Calculated properties

γ-InSe (space group R3m) by LDA → volume 28.2 Å³ per atom
Ca4AuCu (space group I422), +1% biaxial strain in the (001) plane by SevenNet-0 (machine-learned potential) → volume 29.5 Å³ per atom
Na2Li2SrP2 (space group R-3m, No. 166) by HSE → calculated band gap 1.80 eV
SrNbNO2 (space group P4mm, No. 99) by HSE → volume 14.0 Å³ per atom
Mg5Sn3Se8 (space group R-3m, No. 166) by r²SCAN → lowest optical phonon at the zone centre (negative if imaginary) 54.85 cm⁻¹
Zn3GaAl (space group P63mc, No. 186) by r2SCAN+D3(BJ) (remark: doubtful: the k-mesh, or the interpolation on it, may be too coarse) → density of states within about 0.2 eV of the Fermi level 0.205 states/eV per atom
SrIn2 (space group Imma, No. 74) by GGA-PBEsol (remark: doubtful) → Drude plasma energy (mean over directions) 3.197 eV
ScAgGa (space group Amm2, No. 38) by rVV10 → density of states within about 0.4 eV of the Fermi level 0.674 states/eV per atom
ZnAl2O4 spinel, -0.5% (001) biaxial strain by GGA-PBEsol → energy relative to the unstrained cell 0.474 meV/atom, mean in-plane stress, positive in tension -1.417 GPa
CaAl2Sb2 (space group R-3m, No. 166) by PET-OMAD-S (machine-learned potential) → elastic constant C44 28.97 GPa, Poisson's ratio (Hill average) 0.249, longitudinal speed of sound in a polycrystal 4.631 km/s, transverse speed of sound in a polycrystal 2.676 km/s, elastic Debye temperature 291.9 K
CsKLi2ZrTe4 (space group P2, No. 3), fixed CsKLi2ZrSe4 cell by GGA-PBEsol (remark: without LO-TO splitting) → highest zone-center phonon 439 cm⁻¹
Ta3Mo (space group Cmmm) by EAM (force field) → volume 17.3 Å³ per atom
La4SeS3F4 (space group Fmm2, No. 42) by GGA-PBEsol → hole mass (harmonic mean over directions) 0.542 m_e, shear modulus (Hill average) 42.94 GPa, Young's modulus (Hill average) 111.7 GPa, highest zone-centre vibration of the computed cell 366.6 cm⁻¹, energy of mixing from LaSF and LaSeF in the P-6m2 structure 4.823 meV/atom, Poisson's ratio (Hill average) 0.301
LaNi2B2C (space group I4/mmm, No. 139) by GGA-PBEsol → volume 11.4 Å³ per atom
Ga2Si2O7 (space group Fd-3m, No. 227) by GGA-PBEsol → bulk modulus 259 GPa
Mg3Y2Hf (space group P4/mmm, No. 123) by r²SCAN (remark: without LO-TO splitting) → highest zone-center phonon 247 cm⁻¹
Pd2AuZn3 (space group P4/mmm, No. 123), pressurized to 10 GPa by PET-MAD-S 1.6 (machine-learned potential) (remark: without LO-TO splitting) → highest zone-center phonon 228 cm⁻¹
FeAsTe (space group P21/c) by GGA-PBEsol → highest zone-centre vibration of the computed cell 332.5 cm⁻¹
wurtzite CdTe (space group P63mc), +1% uniaxial strain along [0001] by CHGNet 0.3.0 (machine-learned potential) → volume 36.6 Å³ per atom; vs lab value: unstrained CdTe (F-43m): volume = 34.01 Å³/atom (diffraction)
In2Al2N3P (space group Cm, No. 8) by HISS+SOC → calculated smallest direct gap 1.172 eV
tetragonal Bi2Pd by r²SCAN → bulk modulus 55 GPa
Rb2HgGeSe4 (space group I-42m, No. 121), -1% (100) biaxial strain by HSE → calculated smallest direct gap 2.701 eV
GaAsSSe3 (space group P1, No. 1), fixed GaPSSe3 cell by r²SCAN → static dielectric constant 10.0
CaFe2Si2 (space group I4/mmm, No. 139), under uniaxial strain of +1% in the [100] direction by PET-OMat-S (machine-learned potential) → energy relative to the unstrained cell 0.673 meV/atom, uniaxial stress, positive in tension 1.448 GPa